Calculated properties

[r2SCAN] MoZrSnSe₆ (space group No. 146) (remark: doubtful: the gap is so narrow that the bands may be crossed or inverted): computed smallest direct gap = 0.230 eV
[BLYP+D3] Rb₂K₂OBr₂ (space group No. 139): computed smallest direct gap = 0.915 eV
[GW (G₀W₀@r²SCAN)] PbO (space group Pmn21), on the lattice of SnO: computed smallest direct gap = 2.811 eV [measured: unstrained PbO (P4/nmm): smallest direct gap = 2.84 eV (300 K, optical absorption)]
[r2SCAN] β-PbO₂ (space group No. 136), (100)-plane biaxial strain: +1.2% (remark: doubtful: the gap is so narrow that the bands may be crossed or inverted): computed smallest direct gap = 0.056 eV
[PBEsol+U] AgIn4AlSe8 (space group P-42m): computed smallest direct gap = 0.513 eV
[GW (G₀W₀@r²SCAN)] ordered Cd₀.₅Zn₀.₅Se (space group No. 26): computed smallest direct gap = 1.973 eV [measured: Cd0.5Zn0.5Se (alloy, F-43m): band gap = 2.1 eV (experimental value quoted from Adachi's 2009 compilation)]
[PBEsol] RbKAuP (space group Ama2): computed smallest direct gap = 0.849 eV
[HSE06] AlBN₂ (space group No. 160), uniaxially strained by -0.8% along [0001]: computed smallest direct gap = 5.453 eV
[HSE06] Ge₄RuP₄ (space group No. 1): computed smallest direct gap = 2.017 eV
[HSE06] MgPt3O6 (space group Cmmm): computed smallest direct gap = 1.311 eV
[r2SCAN] 4H-Ge (space group No. 194), uniaxially strained by -0.8% along [112̄0]: computed smallest direct gap = 0.273 eV
[HSE06@PBE] ordered Hg₀.₂₅Mg₀.₇₅S (space group No. 115): computed smallest direct gap = 2.855 eV
[HSE12+SOC] ordered Sn₀.₅Ge₀.₅Se₀.₂₅Te₀.₇₅ (space group No. 160): computed smallest direct gap = 0.745 eV
[r2SCAN] Ca₂Au₂SeTeF₂ (space group No. 99), in the Ca₂Ag₂SeTeF₂ lattice: computed smallest direct gap = 0.695 eV
[M06-HF] ordered K₀.₅Na₀.₅MgAs (space group No. 99): computed smallest direct gap = 5.542 eV
[HSEsol+SOC] BaHOBr (space group No. 186), in the SrHOBr lattice: computed smallest direct gap = 6.075 eV